| formula | symmetry | experiment | functional | shear modulus [GPa] | Young's modulus (Y) [GPa] |
|---|---|---|---|---|---|
| tetragonal AlCu2Ni | P4/mmm | - | DFT-r2SCAN | 60 | 160 |
| Pr3AlN | Pm-3m | - | r²SCAN+rVV10 | 56 | 136 |
| orthorhombic ordered Rb0.5K0.5HgF3 | Pmc21 | - | r²SCAN+rVV10 | 12 | 33 |
| orthorhombic Ge7Ir8SiSr3 | Amm2 | - | DFT-r2SCAN | 58 | 148 |
| trigonal CuGa3Lu2 | P3m1 | - | DFT-r2SCAN | 64 | 155 |
| MgInAl2AsSe4 | P1 | - | r²SCAN+rVV10 | 22 | 55 |
| cubic PbPtTe | P213 | - | DFT-r2SCAN | 43 | 111 |
| NaCl-type rubidium bromide | - | shear modulus 6.46 GPa, Young's modulus 16.71 GPa (NaCl structure, polycrystal, 298 K, Voigt-Reuss-Hill average of single-crystal constants, from single-crystal elastic constants) | r²SCAN+rVV10 | 7 | 19 |
| monoclinic N5Sc3Ti3 | P21/c | - | DFT-r2SCAN | 142 | 347 |
| orthorhombic Ba2In2O10SSi3 | Pca21 | - | DFT-r2SCAN | 45 | 115 |
| trigonal CaIr2O6 | P-31m | - | DFT-r2SCAN | 48 | 126 |
| monoclinic CuKO12U2V2 | P21/c | - | DFT-r2SCAN | 17 | 44 |